YPd2In (space group P63/mmc) by DFT-r2SCAN -> enthalpy of formation -0.9 eV per atom
LaInSn2 (space group #123) by anisotropic Eliashberg theory in PBEsol -> Tc (aniso. Eliashberg) 0.8 K
HfGeTe4 (space group #36) by an independent-particle absorption spectrum (r²SCAN+rVV10, shifted to G0W0's gap) -> linear absorption coefficient at a wavelength of 1064 nm 0.87 per μm, birefringence at 1064 nm 0.786, real part of the complex refractive index at 1064 nm 3.98, theoretical optical absorption edge minus bandgap 0.36 eV
Li4MoO5 (space group P-1) by r²SCAN+U -> crystal density 3.85 g/cm³, E_compound − E_competing phases 11 meV per atom
SrPbLaF7 (space group #8) by DFT-PBEsol -> theoretical direct gap Eg^dir 5.39 eV
monoclinic CsSnCl3 (space group #14) by r²SCAN+rVV10 -> average volume per atom 33 Å^3/atom [lab value: volume 34.30 Å³/atom (diffraction)]
Cs2W2O7 (space group #166) by DFT-HSE06 -> theoretical energy band gap 6.0 eV
RhH2 (space group #225) by r²SCAN with the coupling to phonons -> r2SCAN Sommerfeld coefficient 2.37 mJ/(mol K²)
Sr2PdC3 (space group P3m1) by DFT-r2SCAN -> frequency of the highest optical mode at q = 0 neglecting LO–TO splitting 1412 cm^-1, minimum optical vibrational frequency 31 cm^-1, r.m.s. frequency √⟨ω²⟩ of the vibrational modes 681 cm^-1
Ni3InN (space group #221) by DFT-r2SCAN -> magnetic moment per atom 0.0 Bohr magnetons per atom
K2LiAs (space group Cmcm) by r²SCAN+rVV10 -> enthalpy of formation -0.6 eV per atom
RbK4AgSb2 (space group #166) by a learned potential, quasi-harmonic to first order, on a structure that the potential relaxed and DFT didn't -> direction-averaged linear CTE at 300 K (MLIP) 29.4 ppm/K, MLIP-predicted mode-averaged Gruneisen parameter at T = 300 K 1.39, MLIP-predicted isochoric thermal pressure coefficient at 300 K 1.53 MPa/K, a-axis CTE at 300 K (MLIP) 34.0 ppm/K, αb (300 K, MLIP) 34.0 ppm/K, thermal expansion coefficient along the c axis at 300 K from a machine-learned potential 20.2 ppm/K
CsCuO2 (space group #63) by DFT-HSE06 -> theoretical energy band gap 3.0 eV
Li2WO4·H2O (space group #4) by DFT-r2SCAN -> crystal density 3.79 g/cm³, E_compound − E_competing phases 13 meV per atom, cohesive energy of the solid 5.00 eV per atom
Na2S (space group #194) by DFT-HSE06 -> theoretical energy band gap 2.8 eV
Li4SrP2 (space group #166) by DFT-HSE06 -> theoretical direct gap Eg^dir 2.49 eV
CdGa2Ge2Te2Br2 (space group #164) by r²SCAN+D4 -> crystal density 5.27 g/cm³, E_compound − E_competing phases 2 meV per atom
SrCdBiH (space group #166) by DFT-r2SCAN -> average volume per atom 26 Å^3/atom
C15 CaAl2 by linear response in PBEsol -> electron-phonon coupling strength 0.33
CsRh2BiAs (space group #129) by DFT-r2SCAN -> crystal density 7.76 g/cm³, E_compound − E_competing phases 26 meV per atom, cohesive energy of the solid 3.86 eV per atom, DOS at EF 0.37 per eV per atom
Ba4MgCd3 (space group #229) by anisotropic Eliashberg theory in PBEsol -> Tc (aniso. Eliashberg) 0.2 K
La2Cu2Cl (space group #187) by DFT-r2SCAN -> average volume per atom 25 Å^3/atom
pseudowollastonite-type BaGeO3 (space group C2/c), gap: G0W0 by the Bethe-Salpeter equation (on r²SCAN's bands, from G0W0's gap) -> theoretical first bright exciton energy (based on the G0W0 gap) 5.91 eV
pyrite-type PdSb2 by DFT-r2SCAN -> solar absorptance of a flat surface 38 %, −ε1/ε2 at 555 nm 0.00, reflectance at 555 nm 64 %, visible light transmittance of a film 10 nm thick 13 %, reflectivity difference ΔR between polarisations at λ = 555 nm 0 points